In experiments on Zn4Si2O7(OH)2·H2O (Imm2), the volume is 11.53 Å³/atom (diffraction). Calculations on Zn4Si2O7(OH)2·H2O (Imm2) with r2SCAN0 yield an average volume per atom of 11.4 Å^3/atom.
In the lab, Co3O4 (Fd-3m) shows a volume of 9.43 Å³/atom (296 K, diffraction). Calculations on cubic cobaltosic oxide with r2SCAN+D3 (remark: D3 may have made this false) yield an average volume per atom of 9.2 Å^3/atom.
Measurements on YbTe (Fm-3m) find a volume of 32.25 Å³/atom (diffraction). With r2SCAN0, we obtain for NaCl-type ytterbium(II) telluride an average volume per atom of 32.5 Å^3/atom.
In the lab, Mn5Si3O12 (Ia-3d) shows a volume of 10.40 Å³/atom (diffraction). With BLYP, we obtain for Mn5Si3O12 garnet an average volume per atom of 10.9 Å^3/atom.
Experimentally, Eu3S4 (I-43d) has a volume of 22.14 Å³/atom (diffraction). With r2SCAN0, we obtain for trieuropium tetrasulfide (I-43d) an average volume per atom of 22.5 Å^3/atom.
Experiment gives AgGaS2 (I-42d) a volume of 21.30 Å³/atom (diffraction). Calculations on tetragonal silver gallium disulfide with RPBE yield an average volume per atom of 23.1 Å^3/atom.
In the lab, SnCl2 (Pnma) shows a volume of 26.49 Å³/atom (diffraction). Calculations on PbCl2-type tin dichloride with MACE-MPA-0 (a learned potential that was trained on PBE), at its own relaxed structure and not DFT's yield an average volume per atom of 30.9 Å^3/atom.
With r2SCAN meta-GGA, we obtain for BaLa2In2Se7 (Pbam) an average volume per atom of 28.1 Å^3/atom.
In experiments on TaC (Fm-3m), the volume is 11.04 Å³/atom (diffraction). With DFT (PBEsol), we obtain for rock-salt tantalum(IV) carbide an average volume per atom of 10.9 Å^3/atom.
When Ba2EuSbO6 (Fm-3m) is measured, the volume is 15.29 Å³/atom (diffraction). Calculations on double perovskite Ba2EuSbO6 with revPBE yield an average volume per atom of 16.2 Å^3/atom.
In experiments on ZrSiS (P4/nmm), the volume is 16.95 Å³/atom (diffraction). Calculations on zirconium silicon sulfide (P4/nmm) with optB86b-vdW yield an average volume per atom of 16.9 Å^3/atom.
In experiments on NaLuS2 (R-3m), the volume is 21.49 Å³/atom (293 K, diffraction). Calculations on sodium lutetium sulfide (R-3m) with BEEF-vdW yield an average volume per atom of 22.1 Å^3/atom.